RbNb3VCl11 (Pnma): theory against experiment

Volume. Experiment gives 23.35 Å³/atom (293 K, diffraction). Calculations give 24.18 Å³/atom with r2SCAN+U.